DFT results

Mo4S3Te5 in Pm, no. 6
functional: PBE+D3(BJ)
unit-cell edge length a: 6.081 Å
length of lattice vector b: 3.337 Å
cell parameter along the c axis: 12.81 Å
D_calc: 7.148 g/cm³
⟨dNN⟩: 2.559 Å
interaxial angle β in the conventional cell: 91.92 deg

SiGe in I-4m2, no. 119
functional: PBEsol
unit-cell edge length a: 4.930 Å
cell parameter along the c axis: 2.734 Å
D_calc: 5.033 g/cm³
⟨dNN⟩: 2.558 Å
d_min(Si–any atom): 2.558 Å

AuPd in R-3m, no. 166, +3.6% (10-10) biaxial strain
functional: PBEsol
unit-cell edge length a: 2.764 Å
cell parameter along the c axis: 14.21 Å
D_calc: 15.54 g/cm³
⟨dNN⟩: 2.764 Å
minimum first-shell distance around Pd: 2.764 Å
d_max from Pd to its first coordination shell: 2.922 Å

L12 SnPt3 in Pm-3m, no. 221, at p = 2.5 GPa
functional: r2SCAN
unit-cell edge length a: 4.015 Å
D_calc: 18.06 g/cm³
⟨dNN⟩: 2.839 Å
minimum first-shell distance around Sn: 2.839 Å
d_max from Sn to its first coordination shell: 2.839 Å
volumetric change: -1.080 %
measured: SnPt3 (Cu3Au type (L1_2), Pm-3m) at ambient pressure: a = 3.998 Å (from Sn-rich two-phase alloys, X-ray diffraction)

GaCo2Tb6 in Immm, no. 71
functional: PBE
unit-cell edge length a: 9.286 Å
length of lattice vector b: 9.605 Å
cell parameter along the c axis: 9.878 Å

CdZn2O3 in Cm
functional: PBE
unit-cell edge length a: 12.55 Å
length of lattice vector b: 3.386 Å
cell parameter along the c axis: 8.111 Å
D_calc: 5.819 g/cm³
⟨dNN⟩: 2.033 Å
interaxial angle β in the conventional cell: 105.3 deg

Ni4GeSi in Pmmn
functional: PBE
unit-cell edge length a: 3.967 Å
length of lattice vector b: 5.043 Å
cell parameter along the c axis: 6.893 Å
D_calc: 8.079 g/cm³
⟨dNN⟩: 2.358 Å

Co9LaSi4 in I4/mcm, no. 140
functional: PBE
unit-cell edge length a: 7.758 Å
cell parameter along the c axis: 11.51 Å
measured: a = 7.833, c = 11.566 Å (tetragonal LaFe9Si4-type, single crystal, 300 K, single-crystal X-ray diffraction)

titanium orthosilicate in C2, no. 5, +1.5% (100) biaxial strain
functional: PBE
unit-cell edge length a: 9.165 Å
length of lattice vector b: 5.367 Å
cell parameter along the c axis: 9.429 Å
D_calc: 2.004 g/cm³
⟨dNN⟩: 1.707 Å
minimum first-shell distance around Ti: 1.815 Å

scandium aluminate in R3c, no. 161
functional: LDA
unit-cell edge length a: 5.025 Å
cell parameter along the c axis: 13.02 Å
D_calc: 4.198 g/cm³
⟨dNN⟩: 1.897 Å
minimum first-shell distance around O: 1.862 Å
d_max from O to its first coordination shell: 2.174 Å
measured: ScAlO3 (perovskite, Pnma): density 4.28 g/cm³

Ti2ZrPb3O9 in Cmm2, no. 35
functional: PBE
unit-cell edge length a: 5.568 Å
length of lattice vector b: 16.71 Å
cell parameter along the c axis: 4.615 Å
D_calc: 7.369 g/cm³
⟨dNN⟩: 2.017 Å
minimum first-shell distance around Pb: 2.486 Å

Sn3GeSi2N8 in Pm
functional: PBE
unit-cell edge length a: 8.333 Å
length of lattice vector b: 3.207 Å
cell parameter along the c axis: 8.391 Å
D_calc: 5.054 g/cm³
⟨dNN⟩: 1.853 Å
interaxial angle β in the conventional cell: 119.0 deg

NBT in C2/m, no. 12
functional: r2SCAN
unit-cell edge length a: 10.79 Å
length of lattice vector b: 5.424 Å
cell parameter along the c axis: 5.624 Å
D_calc: 4.603 g/cm³
⟨dNN⟩: 1.940 Å
interaxial angle β in the conventional cell: 111.8 deg
measured: Na0.5Bi0.5TiO3 (alloy, rhombohedral perovskite, R3c): density 6.01 g/cm³ (ceramic, X-ray density, powder XRD Rietveld)

W3VS8 in Pmm2
functional: PBE+D3(BJ)
unit-cell edge length a: 3.152 Å
length of lattice vector b: 11.93 Å
cell parameter along the c axis: 5.464 Å
D_calc: 6.943 g/cm³
⟨dNN⟩: 2.381 Å

ferroelectric orthorhombic zirconium oxide, -1% (001) biaxial strain
functional: r2SCAN
unit-cell edge length a: 5.232 Å
length of lattice vector b: 5.025 Å
cell parameter along the c axis: 5.134 Å
D_calc: 6.064 g/cm³
⟨dNN⟩: 2.063 Å
minimum first-shell distance around O: 2.032 Å
measured: ZrO2 (Pca21): a = 5.26, b = 5.068, c = 5.077 Å (diffraction, on the paper's own axes); unstrained ZrO2 (monoclinic, P21/c): density 5.89 g/cm³ (298 K)

InBN2 in Pmmn, no. 59
functional: PBE
unit-cell edge length a: 2.873 Å
length of lattice vector b: 5.983 Å
cell parameter along the c axis: 5.595 Å
D_calc: 5.306 g/cm³
⟨dNN⟩: 1.618 Å